Simulation summary

Experimentally, SrTiO3 (Pm-3m) has a volume of 11.91 Å³/atom (diffraction). We ran optB88-vdW on cubic SrTiO3 in Pm-3m and found that its volume is 12.1 Å³ per atom.
We ran LDA on CuCl2 in P4/mmm, tetragonal (remark: doubtful) and found that its N(E) within ~0.2 eV of E_F is 0.586 states/eV per atom.
We ran GGA-PBEsol on TiV2 in Fd-3m, cubic and found that its formation energy per atom is 0.09 eV/atom.
When Heusler TiFe2Sn is calculated with r²SCAN, the frequency of the lowest Γ-point optical mode (negative values denote imaginary frequencies) is 239.6 1/cm.
We ran r²SCAN on Ta3SiGe4 in P-43m (remark: doubtful: it includes the strain energy of another functional's geometry) and found that its formation energy per atom is 0.84 eV/atom.
When Gd2O3 in P-3m1, trigonal (constrained to the La2O3 lattice) is calculated with GGA-PBE, the highest spin moment of any atom is 6.907 μB.
When Sc2Hf2Al3 in P6/mmm, hexagonal is calculated with PET-MAD-S 1.6 (machine-learned potential), the frequency of the lowest Γ-point optical mode (negative values denote imaginary frequencies) is 89.16 1/cm.
When L11 NiCu in R-3m, rhombohedral (at 4.5 GPa) is calculated with EAM (force field), the volume is 11.1 Å³ per atom.
When Mo6PbS8 Chevrel phase (ε_biax = +3% in the (0001) plane, all other strains zero) is calculated with GFN1-xTB (tight binding), the N(E) within ~0.4 eV of E_F is 0.643 states/eV per atom, the strain-induced change in total energy is 17.49 meV per atom and the average in-plane stress (tensile positive) is 4.286 GPa.
Experimentally, PbBiO2Cl (Cmcm) has an optical gap of 2.45 eV (at an unstated temperature, by diffuse reflectance, on a powder). When perite PbBiO2Cl ((100) in-plane biaxial strain of -3%) is calculated with GGA-PBEsol, the calculated bandgap energy is 1.78 eV.
We ran PET-OMAD-S (machine-learned potential) on PdCu7In4 in P-3m1, trigonal and found that its volume is 14.7 Å³ per atom.
We ran r²SCAN+rVV10 on NbTi2VO8 in Cm and found that its highest spin moment of any atom is 1.725 μB.